Simulation summary

orthorhombic CsYCdSe3 (space group Cmcm) by r2SCAN => calculated least direct gap 2.69 eV; vs measured: optical gap = 2.54 eV (for light along the 11.1 Å axis, at an unstated temperature, by optical absorption, on a single crystal)
monticellite (CaMgSiO4) (space group Pnma) by PBE0 => calculated least direct gap 7.26 eV
monoclinic Na2CdSnS4 (space group C2), geometry optimized at the r²SCAN+rVV10 level by HSE06 with spin-orbit coupling => calculated least direct gap 2.97 eV
melilite-type Sr2CdGe2OS6, geometry: r2SCAN by LC-ωPBE => calculated least direct gap 8.80 eV; vs measured: band gap = 3.62 eV (optical)
post-perovskite CaPtO3 by r2SCAN0 => calculated least direct gap 4.34 eV
monoclinic Pb2VO2(SeO3)2Cl (space group P21), geometry: r2SCAN by DD-RSH-CAM with spin-orbit coupling => calculated least direct gap 3.71 eV
demicheleite-(I) (bismuth sulfoiodide) by HSEsol => calculated least direct gap 2.47 eV; vs measured: smallest direct gap = 1.63 eV (room-temperature photoluminescence peak)
TlHgCl3 (space group Pnma) by HSE06 => calculated least direct gap 4.10 eV; vs measured: band gap = 2.74 eV (single crystal, 292 K, optical absorption edge)
sillenite bismuth silicon oxide, geometry: r2SCAN by G₀W₀@HSE06 => calculated least direct gap 4.47 eV
beta-manganese(II) sulfide by MS2 => calculated least direct gap 1.94 eV
Bi7O5F11 (space group C2) by PBE => calculated least direct gap 3.94 eV; vs measured: band gap = 4.05 eV (UV-vis diffuse reflectance)
beta-MgMoO4 (space group C2/m) by optB88-vdW => calculated least direct gap 3.64 eV; vs measured: optical gap = 4.97 eV (the energy at which the edge's Urbach tails converge, from 100 to 500 K, by optical absorption, on a single crystal)
tetragonal barium gadolinium niobate (Ba2GdNbO6) (space group I4/m) by HSE06 => calculated least direct gap 4.61 eV
wurtzite GaN (space group P63mc) by PBE0 => calculated least direct gap 3.90 eV; vs measured: band gap = 3.44 eV (2H, direct)
orthorhombic silver pyrovanadate (Ag4V2O7) (space group Pbca) by r2SCAN+D4 => calculated least direct gap 1.61 eV
orthorhombic calcium tantalum oxynitride (CaTaO2N) (space group Pmc21) by revPBE+D3 => calculated least direct gap 1.73 eV; vs measured: CaTaO2N (alloy, Pnma): band gap = 2.44 eV
monoclinic Na2Zn3(SeO3)4 (space group C2/c), geometry: r2SCAN by G₀W₀@PBE => calculated least direct gap 6.14 eV
A-type praseodymium(III) oxide, geometry: r2SCAN by r2SCANh (remark: 4f levels left out) => calculated least direct gap 5.32 eV
cubic nickel(II) oxide (NiO) (space group Fm-3m), geometry optimized at the r²SCAN+U level by r2SCANh => calculated least direct gap 4.37 eV; vs measured: NiO (R-3m): band gap = 3.5 eV (4 K, optical reflectivity)
Cs3Bi2Br9 (space group P-3m1), on the r2SCAN+rVV10 structure by LC-ωPBE => calculated least direct gap 7.43 eV; vs measured: optical gap = 2.58 eV (layered vacancy-ordered triple perovskite, powder, 300 K, diffuse reflectance)
monoclinic Hg3Se2Br2 (space group C2/m) by HSEsol => calculated least direct gap 2.44 eV; vs measured: band gap = 2.22 eV (direct)
hexagonal Zn2Mo3O8 (space group P63mc), geometry optimized at the r²SCAN+U level by G₀W₀@r2SCAN => calculated least direct gap 2.93 eV; vs measured: smallest direct gap = 1.9 eV (single crystal, photoelectrochemical photocurrent spectrum)
sillenite Bi12GeO20, geometry: r2SCAN by evGW0 => calculated least direct gap 4.28 eV
scheelite-type SrMoO4 (space group I41/a), on the r2SCAN structure by HSE06 with spin-orbit coupling => calculated least direct gap 5.24 eV